At the DFT-r2SCAN level, Fe2AlB2 (space group Cmmm) shows a formation enthalpy of -0.31 eV per atom.
At the DFT-r2SCAN level, Y2Zn17 (space group R-3m) shows a formation enthalpy of -0.28 eV per atom. In experiments on it, the formation enthalpy is -533 kJ/mol, or -0.291 eV/atom (298 K, Zn vapour pressure).
At the DFT-PBE level, Ca2BaI3Br3 (space group P2/m, No. 10) shows a formation enthalpy of -1.89 eV per atom.
At the DFT-r2SCAN level, CoHf4P (space group P321, No. 150) shows a formation enthalpy of -0.55 eV per atom.
According to DFT-r2SCAN, SrGeO4H2 (space group I-42d, No. 122) has a formation enthalpy of -1.97 eV per atom.
According to r²SCAN+rVV10, Cr3Cs2S4 (space group Cm, No. 8) has a formation enthalpy of -1.12 eV per atom.
At the r²SCAN+U level, VMgICl3 (space group P2/m, No. 10) shows a formation enthalpy of -1.60 eV per atom.
According to DFT-r2SCAN, Ga2Mn (space group I4/mmm, No. 139) has a formation enthalpy of -0.04 eV per atom.
At the r²SCAN+rVV10 level, NiSb2O6 (space group P42/mnm) shows a formation enthalpy of -1.59 eV per atom.
At the r²SCAN+rVV10 level, Bi2TeSe2 (space group P3m1, No. 156) shows a formation enthalpy of -0.37 eV per atom. In the lab, Bi2TeSe2 (R-3m) shows a formation enthalpy of -128 kJ/mol.
According to DFT-r2SCAN, BaCaPb (space group P63/mmc) has a formation enthalpy of -0.69 eV per atom.
According to PBE0, K3RbCl4 (space group Im-3m, No. 229) has a formation enthalpy of -2.02 eV per atom.